Simulation summary

formula  space group  system  theory  result  measured
tetragonal SrTiO3  I4/mcm  -  PBEsol  volume 11.8 A^3/atom  volume 11.84 Å³/atom (diffraction)
Bi2Se2Te  -  2D sheet, +1% in-plane biaxial strain  PBE  CBM depth below vacuum 4.98 eV  -
Si5Ge4Sn  R3m  ε_biax = +0.8% in the (0001) plane  rev-vdW-DF2  calculated electronic band gap 0.00 eV  -
Zr4Mo2ON  P-3m1  -  PBE  volume 16.1 A^3/atom  -